First-principles data

Task: estimate the r2SCAN+rVV10 result for Pd6Ge2Te [P-62c].
Answer: bulk modulus 155 GPa

Q: What does r2SCAN+rVV10 give for Bi1 Ge1 H1 O1 Se3 Sr1 [C2/m, No. 12]?
A: The bulk modulus is 32 GPa.

Q: What does r2SCAN give for As1 Bi1 Ti2 [P6_3/mmc, No. 194]?
A: The bulk modulus is 105 GPa.

Task: estimate the r2SCAN result for Pt5In3 [R3m].
Answer: bulk modulus 143 GPa

Q: What does r2SCAN give for Ga(NH2)F2 [Cc]?
A: The bulk modulus is 48 GPa.

Task: estimate the r2SCAN result for Ce1 O16 Th7 [Fm-3m, No. 225].
Answer: bulk modulus 198 GPa

Task: estimate the r2SCAN+rVV10 result for Mo10 Nb4 P7 S14 [P-6, No. 174].
Answer: bulk modulus 74 GPa

Q: What does r2SCAN give for Mn1 Si2 [I4/mmm, No. 139]?
A: The bulk modulus is 176 GPa.

Q: What does r2SCAN give for Ti2RuIr2Ge2 [R3m]?
A: The bulk modulus is 217 GPa.

Q: What does r2SCAN+rVV10 give for Ca1 Co2 Mg1 Si2 [P4/nmm, No. 129]?
A: The bulk modulus is 61 GPa.

Q: What does r2SCAN+rVV10 give for In15 Ru1 Sb16 [I-4m2, No. 119]?
A: The bulk modulus is 47 GPa.

Q: What does r2SCAN+rVV10 give for Ag2 Pb1 Te3 [P-3m1, No. 164]?
A: The bulk modulus is 59 GPa.

Task: estimate the r2SCAN result for MgWSiN4 [I-4].
Answer: bulk modulus 112 GPa

Q: What does r2SCAN give for Hf3TaPd5 [P4/nmm]?
A: The bulk modulus is 167 GPa.

Task: estimate the r2SCAN+rVV10 result for Cu1 In1 Mg2 Se4 [Cm, No. 8].
Answer: bulk modulus 55 GPa

Q: What does r2SCAN give for In1 O4 P1 [Pmn2_1, No. 31]?
A: The bulk modulus is 56 GPa.
Experiment gives In1 O4 P1 (Cmcm) a bulk modulus of 97 GPa (powder, synchrotron XRD in a diamond anvil cell).